Lattice constant a, by material and method

### C14 SmOs2
| source | value | notes |
|---|---|---|
| GGA-PBEsol | 5.294 Å | calculated |
| lab | 5.336 Å | C14 |

### B2 TiNi
| source | value | notes |
|---|---|---|
| r²SCAN | 2.989 Å | calculated |
| GGA-PBE | 3.01 Å | calculated |
| revPBE+D3 | 2.95 Å | calculated |
| r2SCAN+D3 | 2.97 Å | calculated |
| B3LYP | 3.046 Å | calculated |
| LDA | 2.938 Å | calculated |
| AM05 | 2.967 Å | calculated |
| GGA-PBEsol | 2.969 Å | calculated |
| lab | 3.015 Å | - |
| lab | 3.01 Å | CsCl type |
| lab | 3.007 Å | B2 |

### Fe3O4 (Fd-3m)
| source | value | notes |
|---|---|---|
| GGA-PBEsol | 8.046 Å | calculated |
| lab | 8.395 Å | magnetite (spinel), 296 K, X-ray diffraction |
| lab | 8.39 Å | spinel, 298 K |
| lab | 8.396 Å | spinel, powder, crystallite size 95 nm, X-ray diffraction |
| lab | 8.397 Å | magnetite (spinel) |

### UCoAl4 (P-62m)
| source | value | notes |
|---|---|---|
| GGA-PBEsol | 9.043 Å | calculated |
| lab | 9.161 Å | 293 K, diffraction |

### hexagonal Na3P (P63/mmc)
| source | value | notes |
|---|---|---|
| HSE | 4.926 Å | calculated |
| GGA-PBEsol | 4.926 Å | calculated |
| r²SCAN | 4.917 Å | calculated |
| GGA-PBE | 4.963 Å | calculated |
| lab | 4.98 Å | Na3As type |
| lab | 4.99 Å | Na3As type |
| lab | 4.951 Å | 165 K, diffraction |

### perovskite RbMnF3 (Pm-3m)
| source | value | notes |
|---|---|---|
| HSE06+D3 | 4.221 Å | calculated |
| GGA-PBEsol | 4.207 Å | calculated |
| r²SCAN | 4.225 Å | calculated |
| r2SCAN+rVV10 | 4.212 Å | calculated |
| LDA | 4.123 Å | calculated |
| r2SCANh | 4.221 Å | calculated |
| GGA-PBE | 4.287 Å | calculated |
| HSE | 4.258 Å | calculated |
| lab | 4.25 Å | cubic, X-ray diffraction |
| lab | 4.24 Å | cubic perovskite, 300 K, X-ray diffraction |
| lab | 4.24 Å | - |
| lab | 4.23 Å | 295 K, approximate value |

### tetragonal BaNi2As2
| source | value | notes |
|---|---|---|
| GGA-PBEsol | 4.067 Å | calculated |
| r²SCAN | 4.093 Å | calculated |
| GGA-PBE | 4.152 Å | calculated |
| lab | 4.147 Å | ThCr2Si2-type tetragonal, 300 K |

### MnPd2In (Fm-3m)
| source | value | notes |
|---|---|---|
| r²SCAN | 6.376 Å | calculated |
| GGA-PBEsol | 6.308 Å | calculated |
| lab | 6.373 Å | polycrystal, X-ray diffraction |

### EuYSi4N7 (P63mc)
| source | value | notes |
|---|---|---|
| PBE+U | 6.05 Å | calculated |
| lab | 6.012 Å | powder X-ray diffraction |

### Cu3TaS4 (P-43m)
| source | value | notes |
|---|---|---|
| r²SCAN | 5.304 Å | calculated |
| lab | 5.514 Å | powder |

### TiCr2AlC2 (P63/mmc)
| source | value | notes |
|---|---|---|
| GGA-PBEsol | 2.882 Å | calculated |
| r²SCAN | 2.964 Å | calculated |
| lab | 2.926 Å | 295 K, powder X-ray diffraction |

### VS2 (P-3m1)
| source | value | notes |
|---|---|---|
| PBE+D3(BJ) | 3.139 Å | calculated |
| rev-vdW-DF2 | 3.166 Å | calculated |
| lab | 3.221 Å | octahedral coordination |
| lab | 3.29 Å | octahedral, metal-rich sample |
| lab | 3.231 Å | powder, 5 K, synchrotron X-ray diffraction |

### VSe2 (P-3m1)
| source | value | notes |
|---|---|---|
| PBE+D3(BJ) | 3.298 Å | calculated |
| r2SCAN+D3(BJ) | 3.326 Å | calculated |
| rev-vdW-DF2 | 3.33 Å | calculated |
| lab | 3.356 Å | C6 |

### AuCrS2 (R-3m)
| source | value | notes |
|---|---|---|
| GGA-PBE | 3.552 Å | calculated |
| HSE | 3.558 Å | calculated |
| GGA-PBEsol | 3.451 Å | calculated |
| lab | 3.502 Å | powder X-ray diffraction |

### beta-YAl3
| source | value | notes |
|---|---|---|
| r²SCAN | 6.205 Å | calculated |
| lab | 6.195 Å | BaPb3 type, X-ray powder diffraction |
| lab | 6.204 Å | BaPb3 type, single crystal, X-ray diffraction |

### Li8SnO6 (R-3)
| source | value | notes |
|---|---|---|
| GGA-PBEsol | 5.457 Å | calculated |
| GGA-PBE | 5.508 Å | calculated |
| lab | 5.464 Å | diffraction |